Simulation summary

MACE-MPA-0 (machine-learned potential) predicts that Sr₃SiS [P3m1] (remark: without LO-TO splitting) has a highest phonon wavenumber at q = 0 (without LO–TO splitting) of 225 cm⁻¹.

DFT-LDA gives AgCuAuSn [F-43m] (remark: doubtful) an electronic DOS in a window of about ±0.2 eV centered on the Fermi energy of 0.221 states/eV per atom.

HSE06 hybrid DFT predicts that zircon-type VCeO₄ has a magnetic moment per atom of 0.17 Bohr magnetons per atom.

PET-OMat-S (machine-learned potential) predicts that Zn5S4Se [R3m] (-2% uniaxial strain along [0001]) has a strain energy of 3.025 meV atom⁻¹ and a uniaxial normal stress (compression negative) of -2.276 GPa.

DFT (PBEsol) predicts that PtGe₂ [Pnnm] (-1% (001) biaxial strain) has an electronic DOS in a window of about ±0.2 eV centered on the Fermi energy of 0.366 states/eV per atom, a strain energy of 2.744 meV atom⁻¹ and an average in-plane normal stress (+ tensile, − compressive) of -2.442 GPa.

MACE-MPA-0 (machine-learned potential) gives PdPt3S3Te [Pm] a ΔHf of -0.35 eV per atom.

MS2 predicts that A-type Sc₂O₃ has a calculated lowest direct band-gap energy E_dir of 4.415 eV. Experiment gives Sc2O3 (cubic, Ia-3) a band gap of 6.0 eV.

PBE+D3(BJ) gives AsSbSeTe₂ [C2/m] a ΔHf of -0.11 eV per atom.

HSE06@PBE gives Sr₃PbF₈ [C2/m] a calculated lowest direct band-gap energy E_dir of 6.701 eV.

DFT (PBEsol) gives BiLi₆As [P4/mmm] (remark: without LO-TO splitting) a highest phonon wavenumber at q = 0 (without LO–TO splitting) of 410 cm⁻¹.

DFT (PBEsol) gives Mn₄TiCaSi₄ [C2/m] a magnetic moment per atom of 0.66 Bohr magnetons per atom.

r2SCAN meta-GGA predicts that AgNi [R3̄m] (remark: doubtful) has a magnetic moment per atom of 0.25 Bohr magnetons per atom.

WC predicts that CoRh [P6̄m2] has an electronic DOS in a window of about ±0.2 eV centered on the Fermi energy of 1.051 states/eV per atom, a Fermi velocity averaged over the Fermi surface of 3.685 10⁵ m/s, a DOS spin polarization near EF of -25.80 % and a maximum atom-resolved spin moment of 2.028 μ_B.

DFT (PBEsol) gives Cu₄CdMg₃O₈ [Pm] a ΔHf of -1.32 eV per atom.

r2SCAN meta-GGA predicts that cubic SbNa₃ [Fm3̄m] has a ρ_calc of 3.062 g/cc, an average nearest-neighbor distance ⟨dNN⟩ of 3.227 angstrom, a cell length a of 7.451 angstrom and a mean bond length between the Na site and its 8 nearest neighbours of 3.227 angstrom. In the lab, SbNa3 (Na3As type, P63/mmc) shows a density of 2.67 g/cm³.

DFT (PBEsol) gives RuPd2Ni3Si3 [Amm2] a cell volume per atom of 12.2 Å³/atom.

MACE-MPA-0+D3(BJ) (machine-learned potential) gives AlGaS₃ [Pmn2₁] a lowest ω_opt(Γ) (< 0 if imaginary) of -89.93 cm⁻¹.

HSE06@PBE gives Pb₂AsI [Amm2] (at 1 GPa) a calculated electronic band gap of 0.47 eV.

DFT (PBEsol) gives ordered PbS₀.₉Se₀.₁ [C2/m] (ε_[001] = +3%, uniaxial) a strain energy of 4.455 meV atom⁻¹ and a uniaxial normal stress (compression negative) of 1.884 GPa.

DFT (PBE) predicts that a sheet of TaS2 has an electronic DOS in a window of about ±0.2 eV centered on the Fermi energy of 0.524 states/eV per atom.

DFT (PBEsol) predicts that ZrNbN₂ [P4/mmm] has a ΔHf of -1.54 eV per atom.

DFT (PBEsol) gives LuLaF₆ [P2/m] (remark: doubtful) a cell volume per atom of 15.6 Å³/atom.

r2SCAN+D3(BJ) gives SnZnO2 [P4mm] (remark: doubtful: it includes the strain energy of another functional's geometry) a ΔHf of -1.24 eV per atom.

PET-OMAD-S (machine-learned potential) predicts that ordered MgS₀.₈Se₀.₂ [R3m] has a cell volume per atom of 23.2 Å³/atom.

PET-OMat-S (machine-learned potential) predicts that Mo (at 3 GPa) has a cell volume per atom of 15.6 Å³/atom. In the lab, Mo (Im-3m) at ambient pressure shows a volume of 15.59 Å³/atom (diffraction).

PBE+D3(BJ) predicts that ordered InSe₀.₅S₀.₅ [P6̄m2] has a ΔHf of -0.54 eV per atom.

DFT (PBEsol) gives wurtzite HgTe [P63mc] (-1.5% biaxial strain in the (11-20) plane) a strain energy of 2.753 meV atom⁻¹ and an average in-plane normal stress (+ tensile, − compressive) of -0.813 GPa.

PBE+U predicts that Al₁₀Os₃Eu₂ [P4/mbm] has a magnetic moment per atom of 0.00 Bohr magnetons per atom.

revPBE predicts that BaFe2TiO6 [R3] has a maximum atom-resolved spin moment of 3.664 μ_B.

DFT (PBEsol) gives Al₂Ga₄InYN₈ [Pm] (ε_[100] = +2.4%, uniaxial) a harmonic mean of the directional hole effective masses of 0.850 m0, a strain energy of 4.643 meV atom⁻¹ and a uniaxial normal stress (compression negative) of 5.116 GPa.

revTPSS gives ordered CoGe₀.₅Si₀.₅ [P4/mmm] (at 8 GPa) a magnetic moment per atom of 0.25 Bohr magnetons per atom.

DFT (PBE) predicts that Zn₂Cd₂Se₃Te [Pmm2] (shear strain of +3.6% between the [001] and [010] directions) (remark: without LO-TO splitting) has a highest phonon wavenumber at q = 0 (without LO–TO splitting) of 196 cm⁻¹.